{"formula": "Fe7Ni3", "sg": "P4/mmm", "xc": "r²SCAN", "average volume per atom [Å³/atom]": 11.5}
{"formula": "CaGeO3 wollastonite", "sg": "P-1", "xc": "HSE", "average volume per atom [Å³/atom]": 14.6, "measured": "volume 14.31 Å³/atom (diffraction)"}
{"formula": "Pt3Y7", "sg": "P63mc", "xc": "r²SCAN", "average volume per atom [Å³/atom]": 27.0}
{"formula": "body-centered cubic Pd", "case": "no spin", "xc": "r²SCAN", "average volume per atom [Å³/atom]": 15.0, "measured": "Pd (Fm-3m): volume 14.71 Å³/atom (diffraction)"}
{"formula": "Pt3V2", "sg": "I4/mmm", "xc": "GGA-PBEsol", "average volume per atom [Å³/atom]": 14.0}
{"formula": "Ga3Pd5", "sg": "Pbam", "xc": "r²SCAN", "average volume per atom [Å³/atom]": 14.6, "measured": "volume 14.35 Å³/atom (diffraction)"}
{"formula": "Rh3Sn5Y2", "sg": "Cmc21", "xc": "GGA-PBEsol", "average volume per atom [Å³/atom]": 20.5, "measured": "volume 20.57 Å³/atom (diffraction)"}
{"formula": "Sr3In2O6", "sg": "Pmc21", "xc": "r²SCAN", "average volume per atom [Å³/atom]": 14.9}
{"formula": "Bi4GeS7", "sg": "P-3m1", "xc": "HSE06+D3", "average volume per atom [Å³/atom]": 23.8}
{"formula": "Ca7CuNi12O32", "sg": "Cm", "xc": "r2SCAN+U", "average volume per atom [Å³/atom]": 10.9}
{"formula": "Mo5B3", "sg": "I4/mcm", "xc": "r²SCAN", "average volume per atom [Å³/atom]": 11.7}
{"formula": "Al2Co2Fe", "sg": "I4/mmm", "xc": "r²SCAN", "average volume per atom [Å³/atom]": 12.3}
{"formula": "Ga11Nb18V", "sg": "C2", "xc": "r²SCAN", "average volume per atom [Å³/atom]": 16.8}
{"formula": "InLa3Te6", "sg": "Pnnm", "xc": "r²SCAN", "average volume per atom [Å³/atom]": 33.7}
{"formula": "GaNbO3", "sg": "R-3", "xc": "r2SCAN+rVV10", "average volume per atom [Å³/atom]": 15.7}
{"formula": "GeMnZr", "sg": "P-62m", "xc": "GGA-PBEsol", "average volume per atom [Å³/atom]": 16.0}